Calculated properties

## orthorhombic ScB7N8 [Amm2]
PBE+D3(BJ) results
density: 2.518 g/cm³
mean nearest-neighbour distance: 1.479 angstrom
unit-cell edge length a: 2.572 angstrom
length of lattice vector b: 12.75 angstrom
c: 9.363 angstrom
avg. NN distance at the Sc site (3 neighbors): 1.874 angstrom

## hexagonal RbAg4In6 [P-6m2], P = 8 GPa
r2SCAN results
unit-cell edge length a: 7.897 angstrom
c: 4.406 angstrom
density: 8.415 g/cm³
mean nearest-neighbour distance: 2.837 angstrom
d_min(In–first shell): 2.758 angstrom
distance from indium to the furthest atom in its first coordination sphere: 3.497 angstrom

## orthorhombic TiMo [Cmmm], -1% biaxial strain parallel to (001)
SCAN results
average DOS within approximately ±0.2 eV of the Fermi level: 1.196 states/eV per atom
average Fermi velocity: 4.425 10⁵ m/s

## W2Nb3 [Fmmm], +1% biaxial strain in the (001) plane
MACE-MPA-0 (machine-learned potential) results
strain energy: 3.239 meV per atom
mean in-plane stress σ∥ (positive = tensile): 2.885 GPa

## TaW7 [P2/m]
LDA results
average DOS within approximately ±0.2 eV of the Fermi level: 0.417 states/eV per atom

## NbAs2 [C2/m], started as C2
BLYP results
cell volume per atom: 19.7 Å^3/atom
measured: volume 18.01 Å³/atom (295 K, diffraction)

## monoclinic ordered Sn0.25Ge0.375Si0.375 [Cm]
PBE results
remark: doubtful: it includes the strain energy of another functional's geometry
formation enthalpy: 0.11 eV per atom

## WMo4 [I4/m], +0.5% biaxial strain in the (100) plane
PBE results
average DOS within approximately ±0.2 eV of the Fermi level: 0.567 states/eV per atom

## wurtzite aluminum antimonide [P63mc], +2.4% biaxial strain parallel to (11-20)
PBEsol results
cell volume per atom: 30.1 Å^3/atom
measured: unstrained AlSb (F-43m): volume 28.86 Å³/atom (diffraction)

## CsSnCl2Br perovskite [P4/mmm], +3% biaxial strain parallel to (001)
PBEsol results
calculated lowest direct bandgap: 0.722 eV
measured: unstrained CsSnCl2Br (alloy, Pm-3m): band gap 2.42 eV (diffuse reflectance)

## orthorhombic Ni2GaPO6 [Cmcm]
PBE+U results
calculated lowest unoccupied minus highest occupied band energy on the Brillouin-zone sampling grid (can exceed the band gap, 0 if smaller than 0.1 eV): 1.78 eV

## hexagonal Ru9Rh [P-6m2], -1.2% biaxial strain parallel to (0001)
GFN1-xTB (tight binding) results
strain energy: 6.204 meV per atom
mean in-plane stress σ∥ (positive = tensile): -6.055 GPa

## WS2, sheet
rev-vdW-DF2 results
average two-dimensional elastic modulus E2D: 146.2 N/m

## rhombohedral Sn5C3Ge2 [R3m]
LDA results
density: 6.873 g/cm³
mean nearest-neighbour distance: 2.200 angstrom
unit-cell edge length a: 3.247 angstrom
c: 61.52 angstrom
average distance from the Sn site to the atoms in its nearest-neighbour shell: 2.916 angstrom

## tetragonal Na5PH2 [P4/mmm]
PBE+D3 results
formation enthalpy: -0.14 eV per atom

## triclinic Ge2BiSbTe5 [P1], ordered, space group P1, 67% unlike pairs
PET-MAD-S 1.6 (machine-learned potential) results
formation enthalpy: -0.09 eV per atom

## trigonal Cd3HgZn2S6 [P3m1]
optB88-vdW results
cell volume per atom: 24.3 Å^3/atom

## TiNb2MoCo8 [P-4m2], +2% biaxial strain in the (100) plane, other dimensions held
r2SCAN results
remark: doubtful
total magnetic moment per atom: 1.12 μ_B/atom

## NbSi2CGe2 [P3m1]
PBE results
cell volume per atom: 15.9 Å^3/atom

## lonsdaleite silicon, under uniaxial strain of +1% in the [1-100] direction, other dimensions fixed
PET-OMat-S (machine-learned potential) results
strain energy: 1.221 meV per atom
axial stress under uniaxial loading (tensile positive): 1.855 GPa

## rhombohedral InAlPAs [R3m], lattice parameters set to InGaPAs values
SevenNet-l3i5 (machine-learned potential) results
lowest ω_opt(Γ) (< 0 if imaginary): 79.38 cm^-1

## orthorhombic NaThCuS3 [Cmcm]
PBEsol results
conduction-band effective mass: 1.08 m₀

## tetragonal RbSn2PCl6 [P4/mmm]
PBE results
average DOS within approximately ±0.2 eV of the Fermi level: 1.445 states/eV per atom

## tetragonal GeY2O4 [I4/mmm]
LDA results
calculated band gap: 0.00 eV

## TiSn3S4Se4 [P3m1], +1.5% biaxial strain in the (0001) plane
PBE+D3(BJ) results
unit-cell edge length a: 3.739 angstrom
c: 23.37 angstrom
density: 4.980 g/cm³
mean nearest-neighbour distance: 2.616 angstrom
d_min(Se–first shell): 2.632 angstrom
distance from selenium to the furthest atom in its first coordination sphere: 2.705 angstrom

## Ba4La2Co6O13 [Fmmm]
r2SCAN results
total magnetic moment per atom: 0.00 μ_B/atom

## rhombohedral KBiTe2 [R-3m]
PBE results
Voigt–Reuss–Hill shear modulus: 14.26 GPa
E_VRH: 35.90 GPa
elastic tensor component C11: 47.85 GPa
elastic tensor component C12: 12.77 GPa
elastic tensor component C13: 16.09 GPa

## monoclinic PtPd2NiSi4 [Pm], uniaxial strain ∥ [010]: +2.25%
PBE results
unit-cell edge length a: 5.489 angstrom
length of lattice vector b: 3.582 angstrom
c: 5.915 angstrom
density: 8.267 g/cm³
mean nearest-neighbour distance: 2.395 angstrom
d_min(Si–first shell): 2.367 angstrom

## monoclinic Ge2In2STe4 [Cm]
PBEsol results
cell volume per atom: 27.2 Å^3/atom

## rhombohedral Bi2RuFeO6 [R3]
r2SCAN results
average DOS within approximately ±0.2 eV of the Fermi level: 0.596 states/eV per atom
near-EF spin polarization: 2.03 %
maximum local spin moment: 3.924 μ_B

## cubic STO [Pm-3m]
LDA results
cell volume per atom: 11.5 Å^3/atom
measured: volume 11.85 Å³/atom (diffraction)

## hexagonal boron nitride, -3% biaxial strain parallel to (0001)
non-SCC DFTB+LJ (tight binding) results
calculated lowest direct bandgap: 3.474 eV
measured: BN (hexagonal (h-BN), P63/mmc): smallest direct gap 6.45 eV (film, doped, 300 K, photocurrent excitation spectroscopy)